AgCuNiSn, (110) film, about 9 Å thick, with In for the outermost Sn by GGA-PBEsol => work function 4.53 eV
CdZn2O3 (space group P63mc, No. 186), neutral Zn monovacancy (site 1 of 2), 48-atom cell by B3LYP (remark: doubtful: the moment doesn't fit the electron count, so bands are partly filled on this k-mesh) => theoretical widest gap near the Fermi level 0.862 eV, theoretical gap between filled and empty levels 0.000 eV, net spin moment of the cell 1 μB, largest spin moment on one atom 0.384 μB
MgCuPI (space group Pmm2, No. 25) by LAK (remark: doubtful: it includes the strain energy of another functional's geometry) => formation energy -0.41 eV per atom
rock-salt NbC (space group Fm-3m), (110) surface, 11.0 Å film by WC (remark: doubtful: it includes the strain energy of another functional's geometry) => surface energy 3.32 J/m² [measured: NbC (Fm-3m): mean surface energy 2.35 J/m²]
W2Mo2S7Se (space group Pm, No. 6), sheet, 1 layer by LDA (remark: doubtful) => electron affinity 4.15 eV
In2GaP3 (space group I-4m2, No. 119), P-site O (next to 4 In), 1 in 15 by GGA-PBEsol => lattice constant a 4.000 Å, lattice constant c 17.20 Å, mean distance from the doped site to its 4 nearest neighbours 2.264 Å, change in volume per atom -2.483 %
Hf2Ta3C5 (space group C2/m), neutral Ta vacancy (site 2 of 2), 30-atom cell, from the pure elements by GGA-PBE => formation energy 5.32 eV
VO (space group I4/mmm, No. 139), vanadium-site Fe, 1 in 16 by GGA-PBE (remark: doubtful) => density of states within about 0.4 eV of the Fermi level 0.546 states/eV per atom, net spin moment of the cell 1.917 μB
Li4Mg3Cd (space group R-3m, No. 166), Mg-site Zn (8-fold site), 1 in 12 by r²SCAN => lattice constant a 4.724 Å, lattice constant c 23.16 Å, mean distance from the doped site to its 8 nearest neighbours 2.804 Å, change in volume per atom -2.232 %
(100) beta-Li2SO4 surface, 8.1 Å film by r2SCAN+D4 => theoretical band gap 6.60 eV
W2S3Se (space group Pmc21, No. 26) by rev-vdW-DF2 (remark: doubtful: it includes the strain energy of another functional's geometry) => formation energy -0.86 eV per atom
Na3Li5O4 (space group P-43m) by PBE0@PBE => theoretical band gap 5.73 eV
Na3LiSb2Nb2O12 (space group R3, No. 146) by MACE-MPA-0 (machine-learned potential) => shear modulus (Hill average) 77.20 GPa, Young's modulus (Hill average) 192.5 GPa, elastic constant C11 242.7 GPa, elastic constant C12 63.25 GPa, elastic constant C13 77.95 GPa, elastic constant C33 216.0 GPa
Pt3NiAl4 (space group R3, No. 146), Ni-site Li, 1 in 4 by r²SCAN => density of states within about 0.4 eV of the Fermi level 0.142 states/eV per atom
BaPbHfZrO6 (space group Pmmm) by mBJ (remark: doubtful) => mean electron effective mass 0.74 electron masses
zircon (ZrSiO4), (110)-oriented surface, 7.0 Å film by GGA-PBE => ionization potential 7.78 eV
LaCI, neutral I monovacancy in a sheet, 24-atom cell, from the pure elements by GGA-PBEsol => formation energy 2.76 eV
YScO3 (space group R3c) by LDA (remark: doubtful: it includes the strain energy of another functional's geometry) => formation energy -3.91 eV per atom
B2 NiAl (space group Pm-3m), (110) surface, 10.2 Å film by revPBE => work function 4.67 eV [measured: work function 4.8 eV (single crystal, (110) face)]
HfGeSnSiO8 (space group I-4m2) by GGA-PBEsol => hole mass (harmonic mean over directions) 1.583 m_e
HfTa2Nb3N6 (space group Pm, No. 6) by r²SCAN => volume 10.8 Å³ per atom
(11-20) GaAlO3 surface (space group R-3, No. 148), 9.8 Å film by LDA => ionization potential 7.40 eV
(100) TiAl2 surface (space group Cmmm, No. 65), 7.8 Å film by LDA => density of states within about 0.2 eV of the Fermi level 0.757 states/eV per atom
(11-20) Ga2AlN3 surface (space group P3m1, No. 156), 6.4 Å film by RPBE (remark: doubtful: it includes the strain energy of another functional's geometry) => surface energy 1.66 J/m²
(11-20) CdMgSTe surface (space group P3m1, No. 156), 8.6 Å film by LDA => ionization potential 6.03 eV
SnCd2Se2Te (space group P3m1, No. 156), Se-site P (next to 3 Cd and 3 Sn), 1 in 8 by GGA-PBE => density of states within about 0.4 eV of the Fermi level 0.192 states/eV per atom
(10-10) Mg3SSe2 surface (space group P-3m1, No. 164), 13.1 Å film by GGA-PBEsol => ionization potential 4.37 eV
BiSb3SeTe5 (space group Cm, No. 8), neutral Te monovacancy (site 3 of 5), 30-atom cell, from the pure elements by PBE+D4 (remark: doubtful: it includes the strain energy of another functional's geometry) => formation energy 1.44 eV
Al6AsP2Sb3 (space group Cm, No. 8) by PW91 (remark: doubtful: it includes the strain energy of another functional's geometry) => formation energy -0.36 eV per atom
SrZn2Sb2 (space group P-3m1, No. 164), neutral Sb monovacancy, 30-atom cell, from the pure elements by r²SCAN (remark: doubtful: it includes the strain energy of another functional's geometry) => formation energy 2.49 eV
Mn3IrN (space group Pm-3m, No. 221), Ir-site Pb, 25% Pb by LDA (remark: doubtful) => density of states within about 0.4 eV of the Fermi level 1.134 states/eV per atom
HfO2, (100) film, about 10 Å thick, with Se for the outermost O by HSE06@PBE => theoretical band gap 1.24 eV